Simulation summary

1. LiIrIn2 (Fm-3m): GGA-PBE density 10.25 g/cm^3, nearest-neighbor distance averaged over all atoms 2.826 Å, unit cell dimension a 6.526 Å, avg. NN distance at the Ir site (8 neighbors) 2.826 Å [measured: a = 6.464 Å (diffraction)]
2. MnFe (Pm-3m): DFT-LDA density 8.928 g/cm^3, nearest-neighbor distance averaged over all atoms 2.374 Å, unit cell dimension a 2.742 Å, avg. NN distance at the Mn site (8 neighbors) 2.374 Å
3. Zr2TiN3 (C2/m), ordered C2/m structure with 50% unlike-atom pairs: GGA-PBE density 6.615 g/cm^3, nearest-neighbor distance averaged over all atoms 2.206 Å, unit cell dimension a 16.53 Å, b-axis lattice constant 3.181 Å, unit cell dimension c 5.516 Å, β angle of the conventional unit cell 109.5 °
4. PbSnSTe (P2/m): GGA-PBEsol density 7.178 g/cm^3, nearest-neighbor distance averaged over all atoms 2.984 Å
5. cubic perovskite PbZrO3: GGA-PBEsol density 8.103 g/cm^3, nearest-neighbor distance averaged over all atoms 2.242 Å, unit cell dimension a 4.141 Å, avg. NN distance at the Zr site (6 neighbors) 2.070 Å [measured: density 7.9826 g/cm³ (cubic perovskite, 520 K, X-ray density from lattice constant), a = 4.161 Å (cubic perovskite, 520 K)]
6. CuBi2ScSe5 (P3m1): PBE+D3(BJ) density 6.847 g/cm^3, nearest-neighbor distance averaged over all atoms 2.689 Å, unit cell dimension a 4.042 Å, unit cell dimension c 15.79 Å, avg. NN distance at the Sc site (6 neighbors) 2.749 Å
7. GaN: GGA-PBEsol density 6.120 g/cm^3, nearest-neighbor distance averaged over all atoms 1.945 Å, unit cell dimension a 3.182 Å, unit cell dimension c 5.184 Å, avg. NN distance at the N site (4 neighbors) 1.947 Å [measured: density 6.1 g/cm³ (298 K), a = 3.18, c = 5.17 Å]
8. InN (F-43m), biaxial ε∥ = -2%, (001) plane: GGA-PBEsol density 7.031 g/cm^3, nearest-neighbor distance averaged over all atoms 2.147 Å, shortest In nearest-neighbour distance 2.147 Å, maximum first-shell In–neighbour separation r_max 2.147 Å, strain component in the direction normal to (001) 2.626 % [measured: unstrained InN (cubic, F-43m): density 6.97 g/cm³ (X-ray)]
9. PbCl2 (P63mc): rev-vdW-DF2 density 5.026 g/cm^3, nearest-neighbor distance averaged over all atoms 2.923 Å, unit cell dimension a 4.396 Å, avg. NN distance at the Cl site (3 neighbors) 2.926 Å [measured: PbCl2 (Pnma): density 5.85 g/cm³ (specific gravity)]
10. CSi3 (P21/m): GGA-PBEsol density 2.658 g/cm^3, nearest-neighbor distance averaged over all atoms 2.012 Å, unit cell dimension a 5.773 Å, b-axis lattice constant 3.521 Å, unit cell dimension c 5.919 Å, β angle of the conventional unit cell 90.84 °
11. cubic Li3Bi (Fm-3m): GGA-PBEsol density 5.202 g/cm^3, nearest-neighbor distance averaged over all atoms 2.877 Å, unit cell dimension a 6.645 Å, avg. NN distance at the Li site (8 neighbors) 2.877 Å [measured: density 5.03 g/cm³ (cubic, X-ray), a = 6.71 Å (DO_3)]
12. GeAs2STe3 (R3m): rev-vdW-DF2 density 5.879 g/cm^3, nearest-neighbor distance averaged over all atoms 2.779 Å, unit cell dimension a 4.021 Å, unit cell dimension c 38.56 Å, avg. NN distance at the As site (6 neighbors) 2.862 Å
13. MgCa2TeO6 (Fm-3m): GGA-PBE density 4.457 g/cm^3, nearest-neighbor distance averaged over all atoms 2.103 Å, unit cell dimension a 7.878 Å, avg. NN distance at the Ca site (12 neighbors) 2.786 Å
14. Fe2Pt3Ni3 (Pmmm): GGA-PBEsol density 14.40 g/cm^3, nearest-neighbor distance averaged over all atoms 2.558 Å, unit cell dimension a 3.632 Å, b-axis lattice constant 3.734 Å, unit cell dimension c 7.424 Å, avg. NN distance at the Pt site (12 neighbors) 2.624 Å
15. HfZrSe4 (P21/m): GGA-PBE density 6.873 g/cm^3, nearest-neighbor distance averaged over all atoms 2.708 Å, unit cell dimension a 7.385 Å, b-axis lattice constant 3.952 Å, unit cell dimension c 10.02 Å, β angle of the conventional unit cell 104.5 °
16. SiSn (Pmma): GGA-PBE density 4.403 g/cm^3, nearest-neighbor distance averaged over all atoms 2.540 Å, unit cell dimension a 4.215 Å, b-axis lattice constant 4.297 Å, unit cell dimension c 6.113 Å, avg. NN distance at the Sn site (4 neighbors) 2.710 Å